DFT results

CsCd2Br5 in P31m by HSE06 hybrid DFT -> calculated E_gap 3.6 eV
cubic Ba2 O6 Pa1 Sc1 in Fm-3m, No. 225 by DFT (PBE) -> calculated E_gap 3.4 eV
monoclinic Ca1 O3 Se1 in P2_1/c, No. 14 by HSE06 hybrid DFT -> calculated E_gap 5.8 eV
tetragonal H4 O4 Si1 in I4_1/a, No. 88 by r2SCAN+rVV10 -> calculated E_gap 6.3 eV
trigonal B2 F8 Pb1 in P-3m1, No. 164 by HSE06 hybrid DFT -> calculated E_gap 7.5 eV
Na2CdSiS4 in Pmn21 by HSE06 hybrid DFT -> calculated E_gap 3.2 eV
tetragonal Cl4 Cs2 Sr1 in I4/mmm, No. 139 by HSEsol -> calculated E_gap 6.2 eV
tetragonal Li2 Mo1 O4 in I-4, No. 82 by HSE06 hybrid DFT -> calculated E_gap 5.8 eV
tetragonal Ag2 Si1 Sr1 Te4 in I-42m, No. 121 by HSE06 hybrid DFT -> calculated E_gap 0.6 eV
cubic Pt1 Sn1 Zr1 in F-43m, No. 216 by QSGW -> calculated E_gap 1.2 eV
tetragonal Ba2 O10 Rb1 Ta3 in P4/mmm, No. 123 by HSE06 hybrid DFT -> calculated E_gap 3.5 eV
monoclinic Hf2 O6 Te1 in P2_1, No. 4 by DD-r2SCANH with spin-orbit coupling -> calculated E_gap 5.6 eV
tetragonal Bi1 Cd2 F8 Na1 in I4/mmm, No. 139 by r2SCAN meta-GGA -> calculated E_gap 4.6 eV
RbTlW2O8 in C2/c by r2SCANh -> calculated E_gap 3.3 eV
ZnZrF6 in R-3 by DFT (PBE) -> calculated E_gap 6.4 eV
rhombohedral F6 Ta1 Tl1 in R-3m, No. 166 by HSE06 hybrid DFT -> calculated E_gap 6.9 eV
orthorhombic Bi2Se3 by HSE06 hybrid DFT -> calculated E_gap 1.5 eV [experimental value: Bi2Se3 (trigonal layered, R-3m): band gap = 0.2 eV (optical measurement)]
Al3O3N in R-3m by HSE06 hybrid DFT -> calculated E_gap 5.9 eV
CsLiLu2O4 in R-3m by HSE06 hybrid DFT -> calculated E_gap 3.9 eV
LiTiRuSb in F-43m by HSE06 hybrid DFT -> calculated E_gap 1.6 eV
monoclinic Ba1 P1 S3 in P2_1/c, No. 14 by DFT (PBE) -> calculated E_gap 3.1 eV [experimental value: band gap = 4.3 eV (powder, 295 K, UV-vis diffuse reflectance)]
NaFeAsO4 in P1 by r2SCAN+U -> calculated E_gap 2.1 eV
rhombohedral Au3 K1 S2 in R-3m, No. 166 by HSEsol -> calculated E_gap 3.7 eV
rhombohedral Cl3 Pd1 in R-3c, No. 167 by r2SCAN+rVV10 -> calculated E_gap 0.0 eV
2H-CdI2 by HSE06+D3 -> calculated E_gap 3.3 eV [experimental value: band gap = 3.48 eV (an indirect gap, at 77 K, by optical absorption, on a single crystal)]
rhombohedral C4 Cu1 K3 in R-3m, No. 166 by DD-r2SCANH with spin-orbit coupling -> calculated E_gap 5.5 eV
ThCr2Si2-type SrCo2Si2 in I4/mmm by r2SCAN meta-GGA -> calculated E_gap 0.0 eV
trigonal Ba2 Ga1 H1 Sn3 in P3m1, No. 156 by HSE06 hybrid DFT -> calculated E_gap 0.2 eV
Gd2S3-type Sc2O3 in Pnma by HSE06 hybrid DFT -> calculated E_gap 4.0 eV [experimental value: Sc2O3 (Ia-3): band gap = 5.7 eV]
monoclinic Cl1 H3 Li1 N1 in P2_1, No. 4 by HSE06 hybrid DFT -> calculated E_gap 6.5 eV
triclinic Br6 Hg2 Ta1 in P-1, No. 2 by HSE06 hybrid DFT -> calculated E_gap 1.8 eV
hexagonal Al1 Lu1 O3 in P6_3/mmc, No. 194 by HSE06 hybrid DFT -> calculated E_gap 5.3 eV